Calculations on C15 LaRu$_2$ with DFT-r2SCAN yield a formation enthalpy of -0.10 eV/atom. With rVV10, we obtain for Mg$_2$GeSe$_4$ (Pnma) a formation enthalpy of -0.82 eV/atom. With G0W0 and the Bethe-Salpeter equation, for the lowest exciton, which may be dark or indirect, we obtain for 1:2 ordered perovskite Ba$_3$MgTa$_2$O$_9$ (on the r2SCAN structure) (remark: estimated for the indirect exciton, with the direct one at 4.90 eV) a calculated optical band gap of 4.66 eV. Calculations on ZrS$_3$ (P2$_1$/m) with r²SCANh yield a volume of 21.6 Å³/atom. Calculations on Ta4AlC3 (P63/mmc) with DFT-PBE yield a unit-cell parameter a of 3.103 angstrom and a c-axis lattice parameter of 24.674 angstrom. Experimentally, it has a = 3.11, c = 24.12 Å (α (413 MAX phase)). Calculations on 2H-MoSe2 (P63/mmc) with DFT (LDA) (remark: of the electrons alone, at long wavelengths) yield a n of 3.76 and a birefringence δ of 1.13. Experiment gives it a refractive index of 4.22 and a size of the birefringence of 1.44 (layered, uniaxial, at 1550 nm, optically negative, spectroscopic ellipsometry). With PBEsol+U, we obtain for cubic double perovskite Ba$_2$YbTaO$_6$ (remark: of the electrons alone, at long wavelengths, on the crystal relaxed again in that, with a U of 5.4 eV on Yb) a n of 2.19 and a birefringence δ of 0.000. With revPBE, we obtain for D03 Fe$_3$Al a unit-cell parameter a of 5.783 angstrom. Measurements on it find a = 5.812 Å (cubic).